Simulation summary

With hybrid DFT (HSE06), we obtain for orthorhombic calcium titanium oxide a unit-cell parameter a of 5.435 Å, a unit-cell parameter b of 7.610 Å, a unit-cell parameter c of 5.354 Å, a theoretical density of 4.077 g/cm³ and an average nearest-neighbour interatomic distance of 2.027 Å. Experiment gives it a = 5.442, b = 7.64, c = 5.378 Å (298 K, diffraction, on the paper's own axes) and a density of 4.1 g/cm³ (orthorhombic phase II, 298 K).
With DFT (r2SCAN), we obtain for Ba5Sr3Ca2Zn2 (Imm2) a unit-cell parameter a of 5.875 Å, a unit-cell parameter b of 5.901 Å, a unit-cell parameter c of 33.46 Å, a theoretical density of 3.322 g/cm³ and an average nearest-neighbour interatomic distance of 3.820 Å.
With DFT (r2SCAN), we obtain for WMo8 (I4/mmm) a unit-cell parameter a of 9.458 Å, a unit-cell parameter c of 3.154 Å, a theoretical density of 11.20 g/cm³ and an average nearest-neighbour interatomic distance of 2.730 Å.
With DFT (r2SCAN), we obtain for Ti3MoAl2 (P-3m1) a unit-cell parameter a of 4.480 Å, a unit-cell parameter c of 5.514 Å, a theoretical density of 5.087 g/cm³ and an average nearest-neighbour interatomic distance of 2.692 Å.